With r2SCAN+U+rVV10, we obtain for Cu3FeGa2Rh2O9 (P-6m2) (remark: the magnetic order is undecided) a largest atomic magnetic moment of 3.57 Bohr magnetons and a volume magnetization μ_0M of 0.00 T.

Calculations on Na4Mn2Sc3RhS10 (P3m1) with r2SCAN yield a rigidity modulus of 32 GPa and a Young modulus of 83 GPa.

With r2SCAN, we obtain for Sc2Fe3Rh (R-3m, No. 166) a bulk modulus B_0 of 133 GPa.

With PBEsol+DMFT at 600 K with a fixed double counting, we obtain for VCo2Ni6Si2 (Immm) (double counting: fixed, bands: pbesol, kelvin: 600) a relative DMFT spectral weight of the magnetic ions at the poorer gap edge (taken as 0 for no gap or a gap set by a wide band) of 0.00 %.

Calculations on BaIn2Te4 (Cccm, No. 66) with r2SCANh yield a magnetic moment per atom of 0.00 Bohr magnetons per atom.

Calculations on Ag3RuCl6 (P63/m, No. 176) with r2SCAN+rVV10 yield a density of 4.94 g/cc and an E_coh of 3.12 eV atom⁻¹.

Calculations on YFeC (100) (P42/mmc, No. 131) with r2SCAN yield an E_surf of 2.21 J/m².

With r2SCAN, we obtain for Mn3Co2Ge5 (P212121) a magnetic moment per atom of 0.00 Bohr magnetons per atom.

With the RPA on formation and cohesion (on r2SCAN's orbitals), we obtain for CaAgSb (Pnma, No. 62) an E_f (RPA) of -0.76 eV atom⁻¹ and an E_coh (RPA) of 3.10 eV atom⁻¹.

Calculations on Fe2Ge (Pbcm, No. 57) with r2SCAN yield a largest atomic magnetic moment of 2.79 Bohr magnetons, a volume magnetization μ_0M of 1.53 T, a modulus of the electron spin polarization P(E_F) of 58 % and an energy gain of the FM state over the most stable alternative spin configuration of 26 meV per magnetic atom.

Calculations on MnF2 (Fd-3m, No. 227) with HSE06 yield a V/N of 32.1 Å³/atom. When MnF2 (P42/mnm) is measured, the volume is 13.11 Å³/atom (diffraction).

Calculations on Cs3TmSb2 (Ibam, No. 72) with r2SCAN (remark: 4f levels left out) yield a calculated E_gap of 1.07 eV.

Calculations on Na5LiB6O12 (C2, No. 5) with r2SCAN yield a heat of formation of -2.38 eV atom⁻¹.

Calculations on Ti8AlC4 (I4/m, No. 87) with r2SCAN yield a V/N of 13.4 Å³/atom.

With r2SCAN, we obtain for K3Ti2NH3OF15 (P1, No. 1) a magnetic moment per atom of 0.00 Bohr magnetons per atom.

With r2SCAN, we obtain for Ag3B2 (P-1, No. 2) a total DOS at the Fermi energy of 0.17 per eV per atom.

With Boltzmann equation in PET-OMat, on a structure that the potential relaxed and DFT didn't, we obtain for Ti2Co3CuGa2 (P42/mcm, No. 132) (temperature: 300) a mean relative phonon linewidth at 300 K (BTE, machine-learning potential) of 0.83 %, a κ_C/(κ_P + κ_C) at 300 K (phonon BTE, ML potential) of 4.15 %, a fraction of the scattering of heat-carrying phonons arising from four-phonon (4ph) processes at 300 K in a Boltzmann transport calculation with a machine learning interatomic potential (MLIP) of 7.9 % and a MFP below which phonons contribute 50% of κ_lat at 300 K (ML potential, BTE) of 20.0 nm.

With r2SCAN, we obtain for 4H-BaMnO3 (P63/mmc, No. 194) a r2SCAN saturation magnetization μ_0M_s of 0.00 T.

Calculations on Zn2PdIrS5 (C2, No. 5) with r2SCAN+rVV10 yield a density of 6.02 g/cc, an E_compound − E_competing phases of 92 meV/atom, an E_coh of 4.04 eV atom⁻¹ and a total DOS at the Fermi energy of 0.16 per eV per atom.

Calculations on α-CuNb2O6 with r2SCAN yield a largest atomic magnetic moment of 0.69 Bohr magnetons, a volume magnetization μ_0M of 0.00 T and an energy gain of the FM state over the most stable alternative spin configuration of -2.9 meV per magnetic atom.

Calculations on AgIr2O5 (Pmma, No. 51) with r2SCAN (remark: the magnetic order is undecided) yield a largest atomic magnetic moment of 0.10 Bohr magnetons, a volume magnetization μ_0M of 0.03 T, a modulus of the electron spin polarization P(E_F) of 20 % and an energy gain of the FM state over the most stable alternative spin configuration of 3.6 meV per magnetic atom.

With r2SCAN+U, we obtain for FeTcO3 (P-1) a calculated minimum direct energy gap of 1.16 eV.

Calculations on SrPtF6 (R-3m, No. 166) with r2SCAN yield a bulk modulus B_0 of 66 GPa.

With HSE06, we obtain for GeTc2O6 (P42/mnm, No. 136) a largest atomic magnetic moment of 1.67 Bohr magnetons, a volume magnetization μ_0M of 0.00 T and an energy gain of the FM state over the most stable alternative spin configuration of -155 meV per magnetic atom.

Calculations on PtAl4Ge5 (Cmcm, No. 63) with r2SCAN yield a density of 5.46 g/cc, an E_compound − E_competing phases of 12 meV/atom, an E_coh of 4.24 eV atom⁻¹ and a total DOS at the Fermi energy of 0.15 per eV per atom.

Calculations on La4Cr4O11 (P2/c) with r2SCAN+U yield a heat of formation of -3.08 eV atom⁻¹.

With r2SCAN+rVV10, we obtain for InSn3Sb (C2/m, No. 12) a density of 5.63 g/cc, an E_compound − E_competing phases of 40 meV/atom, an E_coh of 3.21 eV atom⁻¹ and a total DOS at the Fermi energy of 0.00 per eV per atom.

Calculations on Ta3Te5 (P21/m, No. 11) with r2SCAN+rVV10 yield a magnetic moment per atom of 0.00 Bohr magnetons per atom.

With r2SCAN, we obtain for the (010) surface of BiMn3O6 (P-1) an E_surf of 0.65 J/m².

Calculations on ZrTiMn3Ni (R3m, No. 160) with r2SCAN yield a V/N of 15.2 Å³/atom.

Calculations on YPtCrO5 (P-1, No. 2) with r2SCAN+U (remark: the magnetic order is undecided) yield a largest atomic magnetic moment of 2.35 Bohr magnetons, a volume magnetization μ_0M of 0.10 T and an energy gain of the FM state over the most stable alternative spin configuration of -24 meV per magnetic atom.

Calculations on ScInN2 (P-3m1) with r2SCAN+rVV10 yield a magnetic moment per atom of 0.00 Bohr magnetons per atom.